tetragonal silver monoiodide by r²SCAN+D4 => formation energy -0.28 eV/atom; vs measured: AgI (P63mc): formation enthalpy = -62 kJ/mol (at 298 K, from a thermochemical table)
NiSi4 (R3m) by GGA-PBEsol => formation energy -0.16 eV/atom
orthorhombic LaSb2Te (Cmcm) by r²SCAN+rVV10 => formation energy -0.92 eV/atom
Pb2HgI6 (P-1) by r²SCAN+rVV10 => formation energy -0.58 eV/atom
trigonal Li8AlN (P3m1) by r²SCAN => formation energy -0.26 eV/atom
hexagonal ordered Cs0.5Na0.5Hg2 (P6/mmm) by r²SCAN => formation energy -0.30 eV/atom
KLiO (P4/nmm) by r²SCAN => formation energy -1.43 eV/atom
tetragonal NbPd2Pt (I4/mmm) by r²SCAN => formation energy -0.54 eV/atom
hexagonal ordered Cs0.5K0.5O (P63/mmc) by r²SCAN => formation energy -1.13 eV/atom
HfZrPdN (Cmcm) by r²SCAN => formation energy -1.27 eV/atom
tetragonal NaSi2BO6 (P43212) by r²SCAN => formation energy -2.79 eV/atom
tetragonal Li4AgCl5 (I4/mmm) by r²SCAN+rVV10 => formation energy -1.81 eV/atom
monoclinic SrMgSn2O6 (C2/m) by HSE06 => formation energy -2.17 eV/atom
tetragonal CaPt3As (P4/nmm) by r²SCAN => formation energy -0.80 eV/atom
Li2TiCl6 (C2/m) by r²SCAN+rVV10 => formation energy -2.00 eV/atom
tetragonal NaAlSi2P4 (I-4) by r²SCAN => formation energy -0.32 eV/atom
trigonal Hg4TaCl6 (P-31m) by r²SCAN+rVV10 => formation energy -1.02 eV/atom
tetragonal ThReSi3 (I4mm) by r²SCAN+rVV10 => formation energy -0.51 eV/atom
tetragonal NaBa2O (I4/mcm) by GGA-PBEsol => formation energy -1.32 eV/atom
Na2CuSbS4 (I-42m) by r²SCAN => formation energy -0.63 eV/atom
chalcopyrite BeCN2 by r²SCAN+rVV10 => formation energy -0.54 eV/atom
SrAs (P-62m) by GGA-PBEsol => formation energy -1.08 eV/atom
monoclinic vanadium dioxide fluoride (VO2F) (Cc) by r²SCAN+rVV10 => formation energy -2.67 eV/atom
LuPdSn (P-62m) by r²SCAN => formation energy -0.92 eV/atom
tetragonal Sr2H2IBr (P4/nmm) by r²SCAN+rVV10 => formation energy -1.51 eV/atom
rhombohedral Be(OH)F (R3) by r²SCAN+rVV10 => formation energy -2.48 eV/atom
orthorhombic Sr2AgO3 (Immm) by r²SCAN+rVV10 => formation energy -2.17 eV/atom
triclinic Ni4Ge3P9 (P1), ISPIN = 1 by r²SCAN => formation energy -0.27 eV/atom
orthorhombic Na2BaMgBi2 (Pmc21) by r²SCAN+rVV10 => formation energy -0.71 eV/atom
trigonal WSb2O6 (P-3) by r²SCAN+D4 => formation energy -1.73 eV/atom
tetragonal BaAgAuSe2 (I-4m2) by r²SCAN+rVV10 => formation energy -0.92 eV/atom
rhombohedral Ca3ZnMnO6 (R-3c) by r²SCAN => formation energy -2.68 eV/atom